Simulation summary

With r²SCAN+rVV10, we obtain for CuZn2AlTe4 (space group I-42m) a r2SCAN Boltzmann-transport lattice thermal conductivity κ_l along the best-conducting direction at 300 K of 12.62 W m-1 K-1.

With r2SCAN, we obtain for Au₃NiSc₄ (space group P4/mmm) a volume of 18.4 Å3/atom.

Calculations on SnBa₄Sb (space group I4₁/amd) with r²SCAN+rVV10 yield a lowest plasma energy ħω_p over all polarisations of 1.83 eV, a plasma frequency anisotropy ω_p,mid/ω_p,max along the principal axes of 1, a flat-surface absorptance averaged over the solar spectrum of 68 %, a T_vis (daylight, 200 nm thick film) of 0.00 %, a plasmonic quality factor −ε_1/ε_2 at 555 nm of 0.00 and a spectral reflectance at 555 nm of 34 %.

Calculations on the (021) facet of Ni₆FeZr₂ (space group C2/m) with r2SCAN yield a γ_surf of 2.35 J/m2.

With HSE06, we obtain for HgCdS2 (space group P3m1) a calculated band-gap energy of 1.18 eV.

With G0W0 from r²SCAN, with spin-orbit coupling where it matters, averaged at 300 K, over all directions, we obtain for chalcopyrite AgGaSe2 (space group I-42d) a mean effective mass of conduction electrons from one-shot GW of 0.121 m₀.

With a model fitted to full electron-phonon transport (PBEsol, on bands fitted to HSE06's, with spin-orbit coupling), we obtain for TiRb₂TeO₆ (space group R3) a maximum p-type power factor (direction-averaged, from a model fitted to full matrix elements) of 1.0 μW/(cm K²).

With r2SCAN, we obtain for Nb₃TiS₆ (space group P6₃22) a shear modulus G of 71 GPa and a Young's modulus (Y) of 170 GPa.

Calculations on InIrLi₂ (space group F4̄3m) with r²SCAN, for the best-conducting or the mean polarisation yield a first plasmon energy E_p (best-conducting or mean polarisation) of 5.60 eV.

With DD-RSH-CAM with spin-orbit coupling, we obtain for Sr(N3)2 (space group Fddd) a calculated DD-RSH-CAM direct–fundamental gap difference E_g,dir − E_g of 0.04 eV.

Calculations on HgIn2O4 (space group Fd-3m) with r2SCAN yield a r2SCAN-calculated ε_inf of 5.59.

With r2SCAN, we obtain for LuSb₃O₆ (space group R3̄) a density ρ of 6.59 g/cc, an E_hull (compound itself excluded from the hull) of 112 meV/atom and an E_coh of 4.85 eV per atom.

Calculations on BiSn₂Ga (space group Fm3̄m) with r²SCAN+rVV10, with independent particles yield a 193 nm k value of the film of 2.06 and a film refractive index at 193 nm of 0.32.

Calculations on Ni₂Sc₃Si₃ (space group Cmcm) with phonons alone in r²SCAN, at 300 K yield an electronic mean free path ℓ at T = 300 K from r²SCAN, with any spin–orbit coupling correction included of 7.2 nm and a ρ_ph(300 K) of 41.46 uOhm cm.

With r²SCAN+U, we obtain for Ga₂Sr₃P₄ (space group C2/c) a bulk modulus K of 54 GPa.

With r2SCAN, we obtain for VIn₃O₇ (space group Cmcm) a shear modulus G of 69 GPa and a Young's modulus (Y) of 182 GPa.

Calculations on Ga₂K₂Sb₂O₇ (space group P3̄m1) with r2SCAN yield a volume of 18.1 Å3/atom.

Calculations on the (112̄0) facet of Pd₂₀Te₇ (space group R3̄) with r²SCAN+rVV10 (remark: perhaps lowered by a distortion) yield a γ_surf of 1.08 J/m2.

With r²SCAN+rVV10, we obtain for 2H-WS₂ a volume of 18.1 Å3/atom. In the lab, it shows a volume of 17.68 Å³/atom (diffraction).

Calculations on InLiGeO₄ (space group Pnma) with r2SCAN yield a magnetic moment of 0.00 μ_B/atom.

With r2SCAN, we obtain for Al₈Fe₄Sc (space group I4/mmm) a magnetic moment of 0.51 μ_B/atom.

With an optimally tuned hybrid with spin-orbit coupling, we obtain for MoIn₂O₆ (space group P4₂/mnm) a calculated band-gap energy of 2.59 eV.

With r2SCAN, we obtain for Al₄ZrC₄ (space group P3̄m1) a shear modulus G of 137 GPa and a Young's modulus (Y) of 329 GPa.

Calculations on the (100) surface of Sr2Ga (space group Pnma) with r²SCAN+rVV10 yield a vacuum work function of 2.40 eV.